Calculated properties

[r2SCANh] rhombohedral YCsTe3O8 (space group R-3, #148): formation energy from the elements = -1.81 eV per atom
[revPBE+D3] tetragonal CuLaOSe (space group P4/nmm, #129): formation energy from the elements = -2.00 eV per atom
[r2SCAN+D4] hexagonal Bi2Ge3O9 (space group P6_3/m, #176): formation energy from the elements = -1.69 eV per atom
[SCAN] trigonal Cr2N (space group P-31m, #162) (remark: in its own antiferromagnetic order): magnetization M = 0.00 Bohr magnetons per atom
[DFT-PBE] monoclinic Mo2FeBi3O12: m_spin(Fe) = 3.58 μB
[DFT (r2SCAN)] orthorhombic BaI2 (space group Pnma, #62): cohesive energy = 3.61 eV per atom [experiment: cohesive energy = 3.55 eV per atom (heats of formation)]
[DFT-PBE] spinel CdIn2O4 (space group Fd-3m): formation energy from the elements = -1.43 eV per atom
[PBE+D3] skutterudite RhSb3: formation energy from the elements = -0.38 eV per atom [experiment: formation enthalpy = -140 kJ/mol (give or take 0.022, by direct synthesis calorimetry)]
[SCAN] B2 PtSc: unit-cell edge length a = 3.262 angstrom [experiment: a = 3.27 Å (CsCl type)]
[r2SCAN+U with independent particles and HSE06's gap] trirutile Ta2NiO6, on the r2SCAN+U structure: optical permittivity ε_opt = 4.78
[revPBE+D3] tetragonal CuBaSeF (space group P4/nmm, #129): unit-cell edge length a = 4.180 angstrom, c = 9.123 angstrom [experiment: a = 4.239, c = 9.122 Å]
[OFR2] pyrite-type OsSe2: V/N = 17.6 Å³/atom [experiment: volume = 17.52 Å³/atom (diffraction)]
[HSEsol] Ca4PrO(BO3)3 (space group Cm) (remark: 4f levels left out): calculated direct gap E_g^dir = 6.02 eV
[rVV10] paraguanajuatite (Bi2Se3): stiffness matrix element C33 = 44.4 GPa, stiffness matrix element C44 = 23.0 GPa, stiffness matrix element C66 = 28.4 GPa
[r2SCAN+D4] triclinic Ti4O7 (space group P-1, #2) (remark: in its own antiferromagnetic order): magnetization M = 0.00 Bohr magnetons per atom
[PBE+D3] strontium hexaferrite (Fe12SrO19) (remark: D3 may have made this false): m_spin(Fe) = 3.54 μB, m_spin(O) = 0.38 μB
[r2SCAN-L] B20 AlPt: formation energy from the elements = -1.02 eV per atom [experiment: formation enthalpy = -47.95 kcal/mol (298 K)]
[rev-vdW-DF2] cubic Os2KO6 (space group Fd-3m, #227): magnetization M = 0.00 Bohr magnetons per atom
[DFT (r2SCAN)] beta-GaS: unit-cell edge length a = 3.594 angstrom, c = 16.127 angstrom [experiment: a = 3.587 Å (GaS type)]
[PBE+D3] Ba2YInSe5 (space group Cmc21): formation energy from the elements = -1.68 eV per atom
[r2SCAN0] tetragonal Li2B4O7 (space group I4_1cd, #110): formation energy from the elements = -2.64 eV per atom [experiment: formation enthalpy = -3363.9 kJ/mol, or -2.6819 eV/atom]
[vdW-DF2] A15 AlNb3: magnetization M = 0.00 Bohr magnetons per atom
[revPBE+D3] monoclinic FeTe2O5Br (space group P2_1/c, #14) (remark: D3 may have made this false): V/N = 16.7 Å³/atom [experiment: volume = 16.67 Å³/atom (291 K, diffraction)]
[mBJ] pyrophanite (TiMnO3) (space group R-3, #148), on the r2SCAN+U structure: calculated direct gap E_g^dir = 2.28 eV
[vdW-DF2] orthorhombic ZrCuRbSe3 (space group Cmcm, #63): formation energy from the elements = -1.16 eV per atom
[MS2] fcc Ir (space group Fm-3m): V/N = 13.9 Å³/atom [experiment: volume = 14.15 Å³/atom (diffraction)]
[vdW-DF-cx] full-Heusler SnMnCo2: formation energy from the elements = -0.11 eV per atom [experiment: formation enthalpy = -62.41 kJ/mol (powder, 298 K, high-temperature direct synthesis calorimetry)]
[AM05] KSbSe2 (space group P-1): V/N = 33.5 Å³/atom [experiment: volume = 30.48 Å³/atom (diffraction)]
[r2SCAN+rVV10] cubic Ti4CdCu3O12 (space group Im-3, #204): m_spin(Cu) = 0.64 μB
[r2SCANh] Li2In2GeSe6 (space group Cc), on the r2SCAN+rVV10 structure: calculated direct gap E_g^dir = 2.20 eV [experiment: band gap = 2.3 eV]
[DFT (r2SCAN)] Heusler GaFeCo2: V/N = 11.4 Å³/atom [experiment: volume = 11.80 Å³/atom (diffraction)]
[r2SCAN+DMFT at 600 K with a fixed double counting, paramagnetic] monoclinic Nb2Rb3AsSe11 (space group Cc, #9), on the r2SCAN+rVV10 structure: calculated VBM–CBM gap = 1.80 eV